DFT results

amorphous SiO2 with 4.1 OH per nm², carrying the product of O-H* + MoO2Br2 → O-MoO2Br* + HBr, reaction MoO2Br* + H2 → MoHOBr(OH)*, 1.45 nm² cell by r2SCAN+rVV10 (remark: one patch of a glass that a learned potential made; the slab has a lower form) -> dTS(H–O) of the bond formed in the reaction 1.25 angstrom, dTS(Mo–H) of the bond formed in the reaction 1.86 angstrom, H-H distance at the transition state, for a bond that the reaction breaks 1.08 angstrom, lower limit of the transition-state imaginary frequency 1530 cm^-1
rearranged form of fluorinated β-Ga2O3(010), with terminal F and bridging F, after replacing 4.4 O per nm² by 2 F each, surface area of 1.37 nm² per cell by HSE06//r2SCAN+rVV10 (remark: a rebuilt layer, which a real surface needn't reach) -> ΔE_vac vs. the unmodified surface (referenced to the potential deep in the slab) 0.23 eV
bixbyite indium oxide, H incorporated on the O sublattice, q = +1, without phonon-carrier scattering by HSE06 (partly with r2SCAN force constants) + T-matrix and Boltzmann transport (remark: the same calculation in r2SCAN missed its lab check on dopants that give free carriers; the defect's scattering is probably a little low; rough, as an atom is too loosely held to be harmonic) -> number density of defects degrading the 300 K lattice thermal conductivity by 10% 3.2e+19 cm⁻³, number density of defects degrading the 300 K lattice thermal conductivity by 50% 6.2e+20 cm⁻³
PH₃* → PH₂* + H* on Co/Si-terminated CoSi(100) by RPBE//rev-vdW-DF2 (remark: the saddle is mainly another motion than the bond's breaking) -> Ea from the adsorbed reactant 0.86 eV, Ea,app (from the gas-phase reactant) -0.29 eV
3C-silver, Zr substitutional by GGA-PBEsol (remark: this method missed its lab check) -> relaxation volume ΔV_rel 5.0 Å^3, slope of the defect formation energy versus biaxial strain in the (111) plane (tensile positive) -42 meV/%, strain derivative of the defect formation energy under uniaxial tension along [100] -6 meV/%
amorphous In-Zn oxide (In:Zn = 2:1), O atom (bonded to 2 In and 2 Zn; 2.80 Å from the defect) at an O vacancy holding one H (charge +1; as H on metal; the missing O was bonded to 2 In and 2 Zn; nearest metals In at 2.1 Å, Zn at 2.2 Å, Zn at 2.6 Å, In at 2.6 Å and Zn at 3.3 Å) by HSE06 on r2SCAN geometries (remark: such values missed their lab check; a learned potential made the glass) -> NQCC C_Q for ¹⁷O -2.69 MHz
a shorted capacitor of polar (Pca21) HfO2 (001) between SrO-ended SrVO3(001) electrodes, 8 cation planes thick, cubic perovskite SrVO3 strained to fit the film, abrupt single-domain model, polarization counted from cubic fluorite by RPBE on r2SCAN+rVV10 geometries (remark: the same calculation in r2SCAN+rVV10 missed its lab check; the electrode is strained by up to 7.2%; sensitive to spin; includes any change in the interface's bonding) -> ferroelectric modulation of the electron barrier height (polarisation away from minus towards the electrode) -0.53 eV
a free-standing (0001) film of 6 cation layers cut from wurtzite (P63mc) AlN, 2×2 cell, with 1 × (N³⁻ added on the positive face and N³⁻ taken off on the negative face) per 33 Å² cell by r2SCAN+rVV10 (remark: not checked against measurements; unsure, as the film's gap is nearly or fully closed in r2SCAN+rVV10) -> surface energy (mean of both faces) 3.60 J m⁻², energy difference ΔE relative to the bulk P63mc wurtzite polymorph 624.4 meV per cation, formation energy per surface charge pair, referenced to the bare film (negative values are favorable) -1.665 eV, vacuum level difference between the polar faces (positive minus negative) -0.11 eV
coherent epitaxial Pd film on Fe(100) by rev-vdW-DF2 (remark: the same calculation in r2SCAN+rVV10 missed its lab check on wetting) -> incremental formation energy per atom of layer 1 vs. unstrained bulk metal (negative values indicate wetting) -0.65 eV, energy per atom to add ML 2, referenced to strain-free bulk metal 0.04 eV, energy per atom to add ML 3, referenced to strain-free bulk metal 0.03 eV, change in surface energy on adding the first monolayer, relative to the bulk metal -1.31 J m⁻², Eb(1 ML) = (E_slab + N E_atom − EML/slab)/N 4.67 eV, energy change per atom on swapping the first monolayer with the substrate's outermost layer 0.73 eV
hydrogenation of hfac* by HCOOH* to hfacH* and HCOO* on Rh(211), Hhfac: hexafluoroacetylacetone (enol), hfac: hexafluoroacetylacetonate by harmonic transition-state theory on rev-vdW-DF2 (remark: this method missed its lab check on barriers) -> log10 of the forward rate coefficient in s⁻¹ per surface site at 200 °C, for unit coverages of the reactants 10.7, log10 of the forward rate coefficient in s⁻¹ per surface site at 300 °C, for unit coverages of the reactants 10.9, log10 of the forward rate coefficient in s⁻¹ per surface site at 400 °C, for unit coverages of the reactants 11.1, lg(k_rev/s⁻¹) at 300 °C, site-normalised, unit coverages 5.9
NH₂/Ru(0001), clean surface, 0.99 intact molecules per nm² by vdW-DF2 (remark: the same calculation in r2SCAN+rVV10 missed its lab check) -> adsorption energy, defined as E(adsorbate/surface) − E(surface) − E(free adsorbate) -2.73 eV
amorphous SiO2 on amorphous InGaZnO4 (model 2), In atom (bonded to 5 O at 2.12 to 2.19 Å and 1 F at 2.36 Å; bonded to the added F; 1.8 Å into the amorphous InGaZnO4 from the interface) at an O vacancy with added 2 F (charge 0; 1.5 Å into the amorphous InGaZnO4 from the interface) in a stack by HSE (remark: one small model of the interface; includes a wider rearrangement of the stack) -> ground-state intrinsic atomic orbital charge q_IAO of In 1.29 e
isolated Ag adatom on 2 ML of pseudomorphic Ag on W(110) by transition-state theory on PBEsol with r2SCAN+rVV10's prefactor (remark: not checked against measurements; probably depends on the cell's size; the added element's arrangement is assumed) -> surface-diffusion hop rate per path, lowest-barrier direction, 25 °C 3.9e+07 s⁻¹, surface-diffusion hop rate per path, lowest-barrier direction, 100 °C 3.5e+08 s⁻¹, surface-diffusion hop rate per path, lowest-barrier direction, 250 °C 4.1e+09 s⁻¹, surface-diffusion hop rate per path, lowest-barrier direction, 400 °C 1.6e+10 s⁻¹
amorphous HfSiO4, reaction Hf-O + NH3 → Hf-NH2 + H-O of one molecule with one Hf-O bond, at one 1.93 Å bond picked for a low transition state, with the attacked Hf bonded to 6 O, and the leaving O to 2 Hf at an angle of 144° to the bond, in the product by r2SCAN+rVV10 (remark: a learned potential made the glass; other bonds change too; the attacked bond doesn't fully break) -> net atomic charge on the attacked Hf (Bader) 2.61 e, QTAIM charge of the leaving O atom -1.29 e, atoms-in-molecules (AIM) net charge of the molecule's nitrogen -1.43 e, Bader charge on the transferred H atom 0.66 e
a-InGaZnO (In:Ga:Zn = 2:1:2), O atom (neighbours Ga at 1.91 Å (which has 5 O), Zn at 1.92 Å (4 O), In at 2.06 Å (5 O); 2.33 Å from the defect) at interstitial H (charge 0; as H on metal; nearest metals Zn at 1.7 Å, Zn at 1.8 Å, In at 2.9 Å, In at 3.3 Å and In at 3.5 Å) by r²SCAN (remark: a learned potential made the glass; the structure isn't a minimum in HSE06; this form is never the stable one in HSE06) -> contact hyperfine parameter for O-17 -49.1 MHz, principal ¹⁷O hyperfine coupling constant of smallest magnitude -27.5 MHz, ¹⁷O HFC tensor principal value of intermediate magnitude -27.9 MHz, ¹⁷O hyperfine principal value (largest in magnitude) -92.1 MHz
YAgSn (P6₃mc, no. 186) by r²SCAN -> unit-cell parameter a 4.706 angstrom, cell length c 7.445 angstrom [measured: a = 4.683, c = 7.372 Å (polycrystal, X-ray diffraction)]
splitting of cyclo[CH(SiI)CHCHCHCH] into cyclo[CH(Si)CHCHCHCH] and atomic iodine on silicon-terminated tetragonal MoSi₂(112) (all species adsorbed) by r2SCAN+rVV10//rev-vdW-DF2 (remark: the same calculation in rev-vdW-DF2 missed its lab check; close to its periodic image, so may depend on the cell's size; the saddle is mainly another motion than the bond's breaking) -> Ea from the adsorbed reactant 0.69 eV
perovskite SrTiO₃/BaZrO₃ (110) superlattice, 3 and 1 cation planes in turn, stress-free, space group Pmc21 by HSE06 on r2SCAN+rVV10 geometries (remark: not checked against measurements) -> calculated band gap 3.72 eV
ZnF₂ (110), ligand transfer F* + Si(CH3)4 → CH3* + SiF(CH3)3, which hands CH3 to a top Zn atom (originally bonded to 5 F), surface area of 1.65 nm² per cell by r2SCAN+rVV10 (remark: this method missed its lab check on barriers) -> barrier height measured from the adsorbed state 1.79 eV, ETS relative to the separated reactants 0.78 eV, reverse barrier from the adsorbed products 1.34 eV, effective activation energy Ea,eff (largest uphill climb from any state to a later one, desorption included) 1.79 eV
Σ77 (8-23)[11-2] symmetric tilt grain boundary in CsCl-type IrAl by RPBE (remark: not checked against measurements) -> grain-boundary energy, γGB 1.361 J m⁻²
ZrO₂ (polar orthorhombic, No. 29) doped with Ta on 3.12% of cation sites and N on 1.56% of anion sites, zero stress, single Zr₃₁TaO₆₃N SQS, single domain, axis 1 ∥ long axis, axis 3 ∥ P (fluorite reference) by HSE (remark: not checked against measurements) -> elastic tensor component C11 350 GPa, elastic tensor component C22 405 GPa, elastic tensor component C33 401 GPa, elastic tensor component C23 131 GPa, elastic tensor component C13 99 GPa, elastic tensor component C12 132 GPa
dissociation of adsorbed NHN into adsorbed NH and N on Mo(321) by r2SCAN+rVV10//rev-vdW-DF2 (remark: the same calculation in rev-vdW-DF2 missed its lab check) -> Ea from the adsorbed reactant 0.04 eV
Cu3Al (Pmmn), stoichiometric crystal, with the a axis shorter than b by PBEsol + transition-state theory with r2SCAN vibrations (remark: the same calculation in r2SCAN missed its lab check on diffusion in compounds; leaves out a mechanism that could be faster; a lower path may exist) -> Arrhenius activation energy of the a-axis net-transport diffusion coefficient (not the tracer one) of Cu at 300 °C 1.93 eV, log₁₀(Da / cm² s⁻¹) for net Cu transport at 100 °C (non-tracer) -27.5, log₁₀(Da / cm² s⁻¹) for net Cu transport at 300 °C (non-tracer) -18.4, log₁₀(Da / cm² s⁻¹) for net Cu transport at 400 °C (non-tracer) -15.9
solid Cu2(iPr-guan)2, crystal of discrete molecules, C2221, 2 f.u. per primitive cell by rev-vdW-DF2 (remark: this method missed its lab check on differences between like compounds; melting and decomposition are ignored; this method overstates metal-organics' vapor pressures, on average over tenfold; this functional's sublimation energies depend on the pseudopotentials) -> log10 vapour pressure (Pa) at 25 °C -4.3, log10 vapour pressure (Pa) at 100 °C 0.1, log10 vapour pressure (Pa) at 150 °C 2.1, log10 vapour pressure (Pa) at 200 °C 3.7, temperature at which the vapour pressure of the solid reaches 1 Torr 424 K
pair of neutral Rh and Tl atoms in vacuum, lowest state found, head-on (180° c.m. scattering), c.m. energies by scalar-relativistic PBE0 (remark: not checked against measurements) -> r_min(E = 300 eV) 0.997 angstrom, r_min(E = 1000 eV) 0.750 angstrom, r_min(E = 3000 eV) 0.551 angstrom
InGaZnO₄ (amorphous), Ga atom (bonded to 4 O; 3.50 Å from the defect) at an O vacancy holding one H (charge -1; as H on metal; the missing O was bonded to 1 In, 2 Ga and 1 Zn; nearest metals Ga at 1.8 Å, Ga at 2.1 Å, In at 2.3 Å, Zn at 2.4 Å and In at 3.7 Å) by HSE06 on r2SCAN geometries (remark: such values missed their lab check; a learned potential made the glass; metals trap two of the electrons, and in HSE06 such forms are almost never as stable as charge +1; the sign means little, as η is near 1) -> ⁷¹Ga quadrupolar coupling constant C_Q 13.8 MHz
amorphous In-Ga-Zn oxide (In:Ga:Zn = 1:1:4), In atom (with a share of the trapped electrons; neighbours O at 2.06, 2.06, 2.12 and 2.23 Å; nearest metal Zn at 2.82 Å; 1.92 Å from the defect) at an O vacancy (charge 0; the missing O was bonded to 1 In and 3 Zn; nearest metals Zn at 1.5 Å, Zn at 1.7 Å, In at 1.9 Å, Zn at 2.5 Å and Zn at 3.6 Å) by LAK on r2SCAN geometries (remark: such values missed their lab check, which had only other elements; a learned potential made the glass) -> ¹¹⁵In NQCC (C_Q) -199 MHz, EFG tensor asymmetry 0.48
HI adsorbate on Ni(111) by RPBE//rev-vdW-DF2 (remark: the same calculation in rev-vdW-DF2 missed its lab check; some starts fell apart, so it may be short-lived) -> energy of adsorption (negative = exothermic) 0.05 eV
a-InGaZnO (In:Ga:Zn = 2:1:1), O atom (bonded to 2 In, 1 Ga and 1 Zn; 2.89 Å from the defect) at an O vacancy holding one H (charge -1; as H on metal; the missing O was bonded to 3 In and 1 Zn; nearest metals Zn at 1.9 Å, In at 2.2 Å, In at 2.2 Å, In at 2.8 Å and Zn at 3.5 Å) by LAK on r2SCAN geometries (remark: such values missed their lab check; a learned potential made the glass; it may ionize in a larger cell; metals trap two of the electrons, and in HSE06 such forms are almost never as stable as charge +1) -> NQCC C_Q for ¹⁷O -2.08 MHz
Pca2₁ Hf₀.₅Zr₀.₅O₂ with 6.25% Sc on cation sites, compensated by vacancies on 1.56% of O sites, (001) thin film, in-plane biaxial strain -2%, one Hf₁₅Zr₁₅Sc₂O₆₃ quasirandom supercell, homogeneous ferroelectric switching with the path passing through the tetragonal polymorph by r2SCAN+rVV10 (remark: not checked against measurements) -> barrier height for polarization switching 47.7 meV per formula unit, ΔE between final and initial polarization states, E_final − E_initial, with dopants kept on their original sites 6.7 meV per formula unit, spontaneous polarization Ps (half the switched charge along c) 55.8 μC/cm2
rock-salt yttrium monosulfide (Fm3̄m, no. 225) by r2SCAN + Boltzmann transport with electron-phonon scattering (remark: this method missed its lab check) -> phonon contribution to the electrical resistivity at 295 K 23.6 μΩ cm, carrier mean free path of the electrons at 295 K, as the ρλ product over the electron-phonon resistivity 4.23 nm
the reaction CH2NH* → CH2* + NH* on Si-terminated CoSi2(111) by harmonic transition-state theory on optB88-vdW//rev-vdW-DF2 (remark: the same calculation in rev-vdW-DF2 missed its lab check on barriers; the barrier may be too low, as DFT didn't follow the whole path) -> log10 kf(200 °C) in s⁻¹ 2.4, log10 kf(300 °C) in s⁻¹ 4.4, log10 kf(400 °C) in s⁻¹ 5.7, lg(k_rev/s⁻¹) at 300 °C, site-normalised, unit coverages 5.6, log10 of the reaction probability per gas-surface collision at 300 °C -0.5